Simulation summary

the tungsten molybdenum selenide WMoSe4 (No. 187) was studied in rVV10, where its formation energy per atom equals -0.52 eV per atom.

ZrCo2NiGe4 (Pm) was studied in RPBE (remark: doubtful: it includes the strain energy of another functional's geometry), where its formation energy per atom equals -0.14 eV per atom.

the lead titanium tin sulfide PbTi2SnS6 (No. 123) was studied in DFT (r2SCAN) (remark: doubtful: it includes the strain energy of another functional's geometry), where its formation energy per atom equals -0.84 eV per atom.

Within SevenNet-0 (machine-learned potential), ScLuAl2O6 (P21/c) is found to have a formation energy per atom of -3.16 eV per atom.

Experiment gives ZnS (zinc blende, F-43m) a formation enthalpy of -49.2 kcal/mol, or -1.07 eV/atom (298 K). 10H-ZnS (No. 186) was studied in PBE+D3(BJ) (remark: doubtful: it includes the strain energy of another functional's geometry), where its formation energy per atom equals -0.91 eV per atom.

Experiment gives SnSe (Pnma) a formation enthalpy of -89.96 kJ/mol. Within DFT (LDA), α-SnSe (No. 62) is found to have a formation energy per atom of -0.38 eV per atom.

Within DFT-PBEsol, Al4P2AsSb (P-42m) is found to have a formation energy per atom of -0.37 eV per atom.

TiGeSi4N8 (No. 82) was studied in PET-OMat-S (machine-learned potential), where its formation energy per atom equals -0.90 eV per atom.

TaV2MoCN3 (No. 156) was studied in SevenNet-l3i5 (machine-learned potential), where its formation energy per atom equals -0.66 eV per atom.

the lanthanum scandium tantalum oxide LaScTa2O8 (No. 8) was studied in DFT-PBEsol, where its formation energy per atom equals -3.23 eV per atom.

HfWN2 (P3m1) was studied in DFT-PBEsol (remark: doubtful), where its formation energy per atom equals -0.77 eV per atom.

LiNbO3-type ZnSnO3 (R3c) was studied in MACE-MPA-0 (machine-learned potential), where its formation energy per atom equals -1.68 eV per atom.

ScBP2 (No. 164) was studied in DFT (r2SCAN), where its formation energy per atom equals -0.48 eV per atom.

Within PET-OMat-S (machine-learned potential), Zr3C2N (No. 182) is found to have a formation energy per atom of -1.08 eV per atom.

Within PET-MAD-S 1.6 (machine-learned potential), Pb4S2SeTe (No. 10) is found to have a formation energy per atom of -0.63 eV per atom.

Within DFT (r2SCAN), Co4Al3Fe intermetallic (No. 229) is found to have a formation energy per atom of -0.45 eV per atom.

ScInAl2O6 (P-3m1) was studied in DFT-PBE (remark: doubtful: it includes the strain energy of another functional's geometry), where its formation energy per atom equals -2.72 eV per atom.

the cesium copper sulfide CsCuS2 (No. 63) was studied in DFT (LDA), where its formation energy per atom equals -0.67 eV per atom.

Within SCAN, Hf2ZrS2Se4 (No. 8) (remark: doubtful: it includes the strain energy of another functional's geometry) is found to have a formation energy per atom of -1.59 eV per atom.

Ru3Co2Ni intermetallic (No. 164) was studied in SevenNet-0 (machine-learned potential), where its formation energy per atom equals 0.17 eV per atom.

Within SevenNet-l3i5 (machine-learned potential), PbSiGe2 (No. 160) is found to have a formation energy per atom of 0.19 eV per atom.

Within DFT (LDA), Bi3SbSeTe5 (Cm) is found to have a formation energy per atom of -0.20 eV per atom.

MgMnTe2 (P3m1) was studied in DFT-PBEsol, where its formation energy per atom equals -0.34 eV per atom.

Within MACE-MPA-0 (machine-learned potential), Zn2Sc2AlGaO8 (No. 6) is found to have a formation energy per atom of -2.68 eV per atom.